Calculated properties

InCu2Sn4 [No. 166] (-1% biaxial strain in the (11-20) plane) was studied in PBEsol, where its cell volume per atom equals 22 Å³ per atom.

In2GaAs2Sb [P3m1] (-1.6% uniaxial strain along [0001]) was studied in PBEsol, where its cell volume per atom equals 28 Å³ per atom.

Within PBEsol, BaSr2ZnSi2O8 [No. 164] (-0.75% biaxial strain in the (11-20) plane) is found to have a cell volume per atom of 13 Å³ per atom.

CdSnCl6 [R-3] was studied in HSE06, where its cell volume per atom equals 26 Å³ per atom.

Within rigid-ion Morse (force field), germanium oxide [No. 15] is found to have a cell volume per atom of 14 Å³ per atom. In the lab, GeO2 (P42/mnm) shows a volume of 9.21 Å³/atom (diffraction).

Within PET-OMAD-S (machine-learned potential), SrMgAg5 [No. 119] (-0.75% uniaxial strain along [001]) is found to have a cell volume per atom of 20 Å³ per atom.

Re2Al [No. 139] was studied in rSCAN, where its cell volume per atom equals 14 Å³ per atom.

GaBP2 [No. 115] (+1.6% uniaxial strain along [100]) was studied in PET-OMat-S (machine-learned potential), where its cell volume per atom equals 16 Å³ per atom.